{"formula": "ThNiPb", "sg": "F-43m", "case": "(110) surface, 13.9 Å film", "xc": "HSEsol+SOC", "calculated E_g [eV]": 0.18}
{"formula": "perovskite bismuth indate", "sg": "No. 33", "xc": "PBEsol", "absorption edge at α = 10 μm⁻¹ [eV]": 3.031, "589 nm reflectivity [%]": 21.95, "refractive index n (λ = 589 nm)": 2.763, "extinction coefficient k at 589 nm": 0.000, "refractive index n (λ = 193 nm)": 1.918, "extinction coefficient k at 193 nm": 1.591}
{"formula": "wolframite-type FeVO4", "sg": "P2/c", "xc": "HSE06", "remark": "not the ground state", "largest local magnetic moment (spin contribution) [μ_B]": 4.067, "experiment": "FeVO4 (P-1): ordered moment 4.51 μB (for Fe, the largest of three sites, along the ellipse's major axis, at 2 K, by neutron diffraction)"}
{"formula": "MgVO3", "sg": "Cmcm", "xc": "r2SCAN-L", "net magnetization [μB/atom]": 0.20}
{"formula": "Nb₂PdAl₃", "sg": "No. 194", "xc": "LDA", "electronic density of states near the Fermi level (within about 0.4 eV) [states/eV per atom]": 0.453}
{"formula": "BaLaAu₂Sn₂(112̄0) slab", "sg": "No. 164", "case": "thickness t = 9.6 Å", "xc": "r2SCAN+SOC", "work function φ [eV]": 3.57}
{"formula": "SC16 gallium(III) arsenide", "sg": "No. 205", "case": "nitrogen on the arsenic site, 1 out of 16", "xc": "LDA", "remark": "doubtful: it includes the strain energy of another functional's geometry", "energy of substitution [eV]": 0.17}
{"formula": "Ti₄Fe₅Al(110) slab", "sg": "No. 123", "case": "thickness t = 6.2 Å", "xc": "r²SCAN", "remark": "doubtful", "average nearest-neighbor distance [Å]": 2.521, "vertical distance between the film's topmost and bottommost nuclei [Å]": 4.552, "min. internuclear distance [Å]": 2.472}